Y2GeMoS8 in I-4m2 | GGA-PBEsol (remark: doubtful) | harmonic mean of the directional hole effective masses 1.935 m₀
CdSn5S6 in Cmm2 | MACE-MPA-0 (machine-learned potential) (remark: doubtful: it includes the strain energy of another functional's geometry) | formation enthalpy -0.30 eV atom⁻¹
WNbCSi in R3m, (0001)-plane biaxial strain: +2.4% | MACE-MPA-0 (machine-learned potential) | cell volume per atom 13.6 A^3/atom
Cu2InGaSe4 in Aem2 | GGA-PBE | cell volume per atom 24.2 A^3/atom
211 MAX phase Zr2AlC, at 3 gigapascals | GGA-PBE | lattice constant a 3.291 Å | c-axis lattice parameter 14.48 Å | mass per unit volume 5.415 g/cc | mean nearest-neighbour (NN) spacing 2.467 Å [measured: Zr2AlC (P63/mmc) at ambient pressure: a = 3.32, c = 14.56 Å, density = 5.3 g/cm³ (theoretical density from lattice parameters)]
dihafnium nitride in P42/mnm | GGA-PBE | DOS within ~0.2 eV of E_F 0.425 states/eV per atom
yttrium orthoaluminate in R-3c, (0001)-plane biaxial strain: +0.5% | PET-MAD-S 1.6 (machine-learned potential) | cell volume per atom 10.2 A^3/atom [measured: unstrained YAlO3 (P63/mmc): volume = 12.34 Å³/atom (diffraction)]
BeCd2MgSe4 in Pmm2 | PET-OMat-S (machine-learned potential) | VRH shear modulus G 19.99 GPa | E_Hill 52.83 GPa
BaAgVF7 in C2 | PBE+U | highest spin magnetic moment among all atomic sites 1.060 Bohr magnetons
LuAP in R-3c | GGA-PBE | calculated electronic band gap 4.96 eV
thortveitite-type manganese pyrophosphate | AM05 | cell volume per atom 11.4 A^3/atom [measured: volume = 11.45 Å³/atom (diffraction)]
CaHfAu2Sn4 in P4/mmm | GGA-PBE | DOS within ~0.2 eV of E_F 0.483 states/eV per atom
Al2TaNbN4O2 in P1, (001)-plane biaxial strain: -1% | r²SCAN | calculated electronic band gap 3.20 eV
β-lithium orthovanadate, [010] axis strained uniaxially by +0.8% | GGA-PBEsol | calculated E_g (direct) 3.940 eV [measured: unstrained Li3VO4 (Pmn21): optical gap = 3.87 eV (single crystal, UV-visible transmission edge)]
ScB7N8 in P-6m2 | DFT-LDA (remark: doubtful: it includes the strain energy of another functional's geometry) | formation enthalpy -0.79 eV atom⁻¹
InAlN2 in P4/mmm | GGA-PBEsol (remark: without LO-TO splitting) | maximum zone-center phonon frequency (no LO-TO splitting) 625 cm⁻¹
rock-salt hafnium nitride in Fm-3m | r²SCAN | cell volume per atom 11.6 A^3/atom [measured: volume = 11.53 Å³/atom (diffraction)]
PdNi3Ge4 in Pm | r²SCAN | DOS within ~0.2 eV of E_F 0.320 states/eV per atom
Sc4InB2N7 in Cm | GGA-PBE | calculated electronic band gap 0.88 eV
Mg3ZnO4 in P3m1 | DFT-LDA | electron effective mass m* 0.31 m₀
MgZn3O4 in Pmm2, at 20 GPa | HSE06@PBE | calculated electronic band gap 3.36 eV [measured: MgZn3O4 (alloy, P63mc): band gap = 3.83 eV (film, optical absorption)]
MgLa2Ni2 in P4/mbm, -1% biaxial strain in the (001) plane | GGA-PBEsol | strain perpendicular to the (001) plane 1.127 %
CdSc2S4 in Ama2 | DFT-LDA | formation enthalpy -1.49 eV atom⁻¹
FePtNi in P3m1 | EAM (force field) | VRH shear modulus G 47.60 GPa | E_Hill 130.6 GPa | elastic constant C11 272.6 GPa | elastic constant C12 147.2 GPa | elastic constant C13 109.0 GPa | elastic constant C33 261.2 GPa